ordered W$_{0.5}$Mo$_{0.5}$S$_2$, sheet, +0.8% uniaxial strain along the shortest lattice vector / revPBE / energy relative to the unstrained cell 0.643 meV/atom / uniaxial stress, positive in tension 0.981 N/m
TaMoS3Se [P3m1] / PBE+D3(BJ) / density 6.702 g/cm³ / mean distance to the nearest neighbour 2.456 Å / lattice constant a 3.257 Å / lattice constant c 12.19 Å / mean distance from the Ta site to its 6 nearest neighbours 2.510 Å
RuIr [P-6m2], -3% biaxial strain in the (0001) plane / r2SCAN+rVV10 / volume 13.2 Å³ per atom
Li$_3$LaBi$_2$ [P-3m1] / PBE+D3(BJ) / lowest optical phonon at the zone centre (negative if imaginary) 69.47 cm⁻¹
ThSbTe [P4/nmm], under biaxial strain of -2% in the (100) plane / SevenNet-0 (machine-learned potential) / energy relative to the unstrained cell 4.805 meV/atom / mean in-plane stress, positive in tension -1.324 GPa
NaGdGa$_6$ [P4/mmm], under biaxial strain of -3% in the (110) plane / DFT (PBE) / lattice constant a 4.287 Å / lattice constant c 8.334 Å / density 6.500 g/cm³ / mean distance to the nearest neighbour 2.944 Å / shortest distance from Ga to its first shell of neighbours 2.944 Å / longest distance from Ga to its first shell of neighbours 3.114 Å
PdO2 [P42/mnm] / DFT (PBE) / lattice constant a 4.589 Å / lattice constant c 3.205 Å / density 6.811 g/cm³ / mean distance to the nearest neighbour 2.002 Å / shortest distance from O to its first shell of neighbours 2.002 Å / longest distance from O to its first shell of neighbours 2.028 Å; vs measured: a = 4.483, c = 3.101 Å (rutile), density = 7.44 g/cm³ (rutile, powder, pycnometric)
Co4VZrSi4 [C2/m] / PET-OMat-S (machine-learned potential) / shear modulus (Hill average) 82.01 GPa / Young's modulus (Hill average) 213.4 GPa / Poisson's ratio (Hill average) 0.301 / longitudinal speed of sound in a polycrystal 6.791 km/s / transverse speed of sound in a polycrystal 3.623 km/s / elastic Debye temperature 512.1 K
bromargyrite (AgBr), under biaxial strain of -1% in the (111) plane / PW91 (remark: without LO-TO splitting) / highest zone-center phonon 76 cm⁻¹; vs measured: unstrained AgBr (Fm-3m): highest zone-centre phonon = 85 cm⁻¹ (25 K, far-infrared reflection)
TiMo$_7$ [C2/m], -1% uniaxial strain parallel to [001] / PET-OMAD-S (machine-learned potential) / volume 15.2 Å³ per atom
ordered Ge$_{0.25}$Si$_{0.75}$ [R3m], under biaxial strain of +3% in the (0001) plane / HSE06 hybrid DFT / computed smallest direct gap 0.997 eV
ZrO2 [Fm-3m], on the lattice of CeO2 / rSCAN / computed smallest direct gap 3.514 eV; vs measured: unstrained ZrO2 (monoclinic, P21/c): smallest direct gap = 5.3 eV (electron energy loss spectroscopy)
InAlPAs [R3m], -1.5% biaxial strain in (0001), no Poisson relaxation / GFN1-xTB (tight binding) / lowest optical phonon at the zone centre (negative if imaginary) -34.74 cm⁻¹
diamond (C) / HSE06 hybrid DFT / computed smallest direct gap 7.031 eV; vs measured: smallest direct gap = 7.3 eV (diamond, 298 K)
chalcopyrite CuGaSe$_2$ [I-42d], -0.5% uniaxial strain parallel to [001] / GLLB-SC / computed band gap 1.04 eV; vs measured: unstrained CuGaSe2 (I-42d): band gap = 1.7 eV (experimental value quoted from Samanta)
ordered Ga$_{0.8}$Al$_{0.2}$P [Cm], +2% biaxial strain in (001), no Poisson relaxation / DFT (PBE) / hole mass (harmonic mean over directions) 0.214 m_e / energy relative to the unstrained cell 8.962 meV/atom / mean in-plane stress, positive in tension 3.432 GPa
ZnTe [F-43m], under biaxial strain of +2.4% in the (001) plane / DFT-LDA / volume 27.5 Å³ per atom; vs measured: unstrained ZnTe (F-43m): volume = 28.22 Å³/atom (diffraction)
ordered Mg$_{0.375}$Zn$_{0.625}$O [Pm], 46% unlike-species pairs, Pm ordering / HSE06@PBE / computed band gap 3.35 eV
MoReS3Se, sheet / PBEsol+SOC / density of states within about 0.2 eV of the Fermi level 0.542 states/eV per atom
Pr$_2$O$_3$ [P-3m1], -0.5% uniaxial strain parallel to [0001] / DFT (PBEsol) / density of states within about 0.2 eV of the Fermi level 2.248 states/eV per atom / spin polarisation near the Fermi level 100 % / largest spin moment on one atom 1.857 μB / energy relative to the unstrained cell 0.136 meV/atom / uniaxial stress, positive in tension -0.517 GPa
ordered Mg$_{0.5}$Cd$_{0.5}$Te [R3m] / r2SCAN meta-GGA (remark: without LO-TO splitting) / highest zone-center phonon 250 cm⁻¹
wurtzite InN [P6$_3$mc] / DFT (PBEsol) / bulk modulus 135 GPa; vs measured: bulk modulus = 144 GPa (wurtzite, X-ray diffraction)
ZnSnCTe [I2$_1$2$_1$2$_1$], under biaxial strain of +2% in the (001) plane / DFT (PBE) / lattice constant a 5.483 Å / lattice constant b 5.603 Å / lattice constant c 11.94 Å / density 5.864 g/cm³ / mean distance to the nearest neighbour 2.326 Å / shortest distance from Sn to its first shell of neighbours 2.249 Å
Li$_6$SnWS$_8$ [P-42m] / DFT (PBE) / elastic constant C44 1.57 GPa